compound & space group & theory & remark & result & measured \\
\hline
Nb2ZrGeO8 & I-42m & MACE-MPA-0 (machine-learned potential) & - & elastic stiffness c11 358.4 GPa; elastic stiffness c12 176.0 GPa; elastic stiffness c13 120.4 GPa; elastic stiffness c33 289.4 GPa; elastic stiffness c44 -1.82 GPa & - \\
DyCuPb & P6$_{3}$mc & PBEsol & - & near-Fermi-level density of states (DOS, window half-width ≈ 0.2 eV) 2.320 states/eV per atom; spin polarisation near the Fermi level -91.04 %; highest spin moment of any atom 4.711 μ_B & - \\
Ni3Bi & I4/mmm & PET-OMat-S (machine-learned potential) & - & G$_{H}$ 35.13 GPa; Young's modulus (Voigt–Reuss–Hill average) 97.46 GPa; elastic stiffness c11 181.9 GPa; elastic stiffness c12 127.9 GPa; elastic stiffness c13 127.4 GPa; elastic stiffness c33 168.1 GPa & - \\
CdZnSe$_{2}$ & Pna2$_{1}$ & LDA & - & theoretical E$_{g}$^dir 0.775 eV & CdZnSe2 (alloy, F-43m): band gap 2.1 eV (experimental value quoted from Adachi's 2009 compilation) \\
In3BP4 & R3m & rSCAN & doubtful: it includes the strain energy of another functional's geometry & E$_{f}$ -0.06 eV per atom & - \\
AgSnBi2Te4 & P2/m & PET-MAD-S 1.6 (machine-learned potential) & without LO-TO splitting & maximum zone-center phonon frequency (no LO-TO splitting) 109 cm^-1 & - \\
Cs$_{2}$BaZn$_{2}$Se$_{4}$ & C2/m & HSE06 & - & theoretical band gap 2.74 eV & - \\
NiZn$_{13}$ & C2/m & MACE-MPA-0 (machine-learned potential) & - & E$_{f}$ -0.07 eV per atom & - \\